Simulation summary

crystal & space group & system & theory & remark & result & lab value \\
\hline
In₂AlAs₃ & P3m1, No. 156 & - & HSE03 & - & calculated lowest direct band-gap energy E_dir 0.887 eV & - \\
SnGeSi2O8 & Imm2 & +1.5% uniaxial strain along [010], other dimensions held & rSCAN & - & calculated bandgap energy 3.3 eV & - \\
Ga₃Al₂Sb₄As & R3m, No. 160 & - & PET-OMAD-S (machine-learned potential) & - & bulk modulus 51 GPa & - \\
MgTi₄O₈ & R3̄m, No. 166 & -1.6% equibiaxial strain in (0001) & DFT-PBEsol & - & volume per atom 11 A^3/atom & - \\
BaSrBi & Imm2, No. 44 & - & DFT-PBE & - & longest center-to-vertex distance in the Bi coordination polyhedron 3.819 Å & - \\
FeInO₂Cl₂ & - & sheet & DFT-PBEsol & - & magnetic moment 0.8 μB per atom & - \\
HfSnSSe₃ & - & sheet, biaxial strain ε_∥ = -1.5% & DFT-PBE & - & strain energy E_s 4.552 meV/atom; mean in-plane stress (σ_xx + σ_yy)/2 (negative in compression) -1.195 N/m & - \\
In₄B₃P₇ & Cm, No. 8 & - & DFT-PBE & - & volume per atom 19 A^3/atom & - \\
Cu₂GaAlO₄ & P3̄m1, No. 164 & - & GW (G0W0@PBE) & - & calculated bandgap energy 2.6 eV & CuAl0.5Ga0.5O2 (alloy, R-3m): band gap 2.84 eV (optical absorption) \\
α-Si₃N₄ & - & biaxially strained by +1.5% in the (0001) plane, cell otherwise fixed & GFN1-xTB (tight binding) & doubtful & hole conductivity effective mass (directional harmonic mean) 2.548 mₑ & - \\
MoSe₃ & Imma, No. 74 & - & DFT-PBEsol & - & DOS within ~0.4 eV of E_F 0.635 states/eV per atom & - \\
CoB & Pnma, No. 62 & - & DFT-PBEsol & - & lattice parameter a 5.078 Å; unit-cell parameter b 3.050 Å; unit-cell parameter c 3.884 Å; D_calc 7.702 g/cm3; mean nearest-neighbour distance 1.953 Å; distance from cobalt to the closest atom in its first coordination shell 2.061 Å & a = 5.247, b = 3.045, c = 3.954 Å (Guinier powder XRD, on the paper's own axes), density 7.29 g/cm³ \\